Calculated properties

At the GGA-PBEsol level, AgLiB₂S₄ (I4̄) shows a frequency of the lowest Γ-point optical mode (negative values denote imaginary frequencies) of 84.61 cm-1.
According to r2SCAN+D3(BJ), Li2CaMgBrCl5 (P1) (remark: doubtful: it includes the strain energy of another functional's geometry) has an energy relative to the composition-weighted average of Li₂CaMgCl₆ and Li₂CaMgBr₆ in their R3 forms of 0.945 meV per atom.
According to GGA-PBEsol, MgHg₃SSe₃ (Pm) has a calculated energy band gap of 0.00 eV.
According to r²SCAN, ScPt5Al2 (I4/mmm) (remark: without LO-TO splitting) has a highest phonon wavenumber at q = 0 (without LO–TO splitting) of 362 cm-1.
According to HSE, Mg2La2Pd (I4/mmm) (+3% biaxial strain in the (001) plane, other dimensions held) (remark: without LO-TO splitting) has a highest phonon wavenumber at q = 0 (without LO–TO splitting) of 198 cm-1.
At the r²SCAN level, HfCoNiSi3 (R3m) (-0.5% biaxial strain in the (0001) plane) shows a frequency of the lowest Γ-point optical mode (negative values denote imaginary frequencies) of 116.9 cm-1.
According to GGA-PBEsol, Na₂TiF₆ (sodium fluorotitanate) (P6̄2m) has a bulk modulus K of 62 GPa.
At the r²SCAN level, rock salt rubidium iodide shows a cell volume per atom of 50.7 Å³/atom. Experiment gives it a volume of 49.47 Å³/atom (diffraction).
According to r²SCAN, CsZnTlF4 (I4mm) (+1% uniaxial strain along [001]) has a frequency of the lowest Γ-point optical mode (negative values denote imaginary frequencies) of 35.79 cm-1, an ε∞ (isotropic average) of 2.764, a polarization-averaged long-wavelength refractive index of 1.663 and a ne − no of -0.042.
According to PET-MAD-S 1.6 (machine-learned potential), WMoTi₄C₄ (Pm) (under biaxial strain of -1.5% in the (001) plane) has an elastic strain energy of 6.897 meV per atom and an average in-plane normal stress (+ tensile, − compressive) of -6.475 GPa.
According to PET-OMAD-S (machine-learned potential), VTaB₄ (P6/mmm) has a C44 of 219.3 GPa, a Poisson's ratio (Voigt–Reuss–Hill average) of 0.190, an aggregate compressional wave velocity VP of 7.557 km s⁻¹, a polycrystalline shear wave velocity of 4.675 km s⁻¹ and a ΘD (elastic) of 756.0 K.
At the GGA-PBEsol level, CaCsBr₂Cl (Cmmm) shows a cell volume per atom of 33.8 Å³/atom.
At the TM level, Pd₃ScMg₂ (P4/mmm) (uniaxial strain ε = +3% along [110]) shows a calculated energy band gap of 0.00 eV.
At the evGW0@r2SCAN level, ScYLi₂SeS₃ (Pm) shows a calculated energy band gap of 3.37 eV.
At the r²SCAN level, MgTlP (P4/nmm) shows a cell volume per atom of 24.0 Å³/atom.
At the r2SCAN+rVV10 level, InLu₇O₁₂ (Pm) shows a formation enthalpy of -3.56 eV atom⁻¹.